Simulation summary

Compound & Symmetry & System & Functional & Remark & Result & experiment \\
\hline
FeZnGe2O6 & R3 & - & PBEsol & - & volume 10.0 Å³/atom & - \\
Cu1 Ni1 Ti4 & P4/mmm & at 8 GPa & r2SCAN+rVV10 & - & volume 14.0 Å³/atom & - \\
Na2PbI4 & Imma & Imma order with 46% unlike pairs & SCAN+rVV10 & doubtful: it includes the strain energy of another functional's geometry & enthalpy of formation -1.27 eV/atom & - \\
Al2 Lu1 O6 Y1 & P-3m1 & -1% uniaxial strain along [1-100] & revTPSS & - & volume 11.4 Å³/atom & - \\
Cu2 O4 Sr1 & I4_1/a & - & HSE06 & - & calculated lowest direct band-gap energy E_dir 2.252 eV; optical transition energy (median) 4.348 eV & - \\
Co1 Pt3 & P4/nmm & - & EAM (force field) & - & elastic constant C44 86.54 GPa; ν_VRH 0.381; isotropic aggregate VP 4.140 km s⁻¹; transverse elastic wave velocity in the polycrystal 1.816 km s⁻¹; θD from elastic constants 253.5 K & - \\
Mn2 O8 Sr1 & P-3m1 & - & HSE06+D3(BJ) & - & calculated bandgap energy 2.90 eV & - \\
Cr1 N4 Ru1 Ti2 & P-6m2 & - & PBEsol & - & calculated bandgap energy 0.00 eV & - \\
TaMo2C2 & R-3m & - & r²SCAN & - & calculated bandgap energy 0.00 eV & - \\
Ca1 Cl6 Li2 Pb1 & R3 & -1.5% uniaxial strain along [0001] & PBE0 & - & calculated lowest direct band-gap energy E_dir 5.887 eV & - \\
Pt4AgPdPb2 & I4/mmm & - & PET-OMAD-S (machine-learned potential) & - & bulk modulus B 161 GPa & - \\
C3 Ge2 In1 N1 Si1 & Pm & - & PBEsol & - & electron band mass 0.36 m_e & - \\
B2 Ca1 Se4 & I4/m & - & AFQMC & - & cohesive energy (E_coh) 4.200 eV/atom & - \\
Sb2O3 & P63mc & at 12 GPa & PBEsol & - & calculated bandgap energy 0.62 eV & Sb2O3 (Fd-3m) at ambient pressure: optical gap 4.0 eV (roughly, for indirect transitions, at an unstated temperature, by optical measurements) \\
SrCuAs & P4/nmm & - & SevenNet-0 (machine-learned potential) & - & bulk modulus B 49 GPa & - \\
Ba1 F6 Os1 & R-3m & at 5 GPa & LDA & - & net spin moment 0.25 μB per atom & - \\